Computed values

We ran optB86b-vdW on In2SeS (R3m) and found that its volume is 28.1 Å³/atom. As measured, MgSb2O6 (P42/mnm) has a volume of 10.97 Å³/atom (diffraction). When MgSb2O6 (P-31m) is calculated with DFT (r2SCAN), the volume is 11.7 Å³/atom. When TlLuTe2 (R-3m, no. 166) is calculated with r2SCAN+rVV10, the volume is 38.1 Å³/atom. We ran DFT (PBEsol) on RaBaPt2 (P-6m2, no. 187) and found that its volume is 30.1 Å³/atom. We ran DFT (r2SCAN) on YbZnGaH (P4/nmm, no. 129) and found that its volume is 15.1 Å³/atom. We ran DFT (r2SCAN) on Si12O23 (P2_1, no. 4) and found that its volume is 14.3 Å³/atom. When WTeO5 (P2_1, no. 4) is calculated with r2SCAN+rVV10, the volume is 14.6 Å³/atom. We ran DFT (r2SCAN) on LaAu2 (P6/mmm, no. 191) and found that its volume is 24.3 Å³/atom. When Cs2Ag3I7 (Pm, no. 6) is calculated with r2SCAN+rVV10, the volume is 40.4 Å³/atom. We ran DFT (r2SCAN) on L21 Ir2MnGa and found that its volume is 13.9 Å³/atom. We ran DFT (PBEsol) on ordered Ba0.5Ca0.5Ge2 (P6/mmm, no. 191) and found that its volume is 24.8 Å³/atom. Measurements on Ca2PI (R-3m) find a volume of 29.75 Å³/atom (diffraction). We ran r2SCAN+rVV10 on Ca2PI (R-3m, no. 166) and found that its volume is 29.2 Å³/atom. When Li2AgIn (F-43m) is measured, the volume is 17.74 Å³/atom (diffraction). When Li2AgIn (F-43m, no. 216) is calculated with DFT (r2SCAN), the volume is 17.5 Å³/atom. When Li3Be2I7 (C2) is calculated with r2SCAN+rVV10, the volume is 31.6 Å³/atom. We ran r2SCAN+rVV10 on TlPbLaCl6 (P-6, no. 174) and found that its volume is 25.8 Å³/atom. When Cd2SiS4 (I-4, no. 82) is calculated with DFT (r2SCAN), the volume is 23.2 Å³/atom.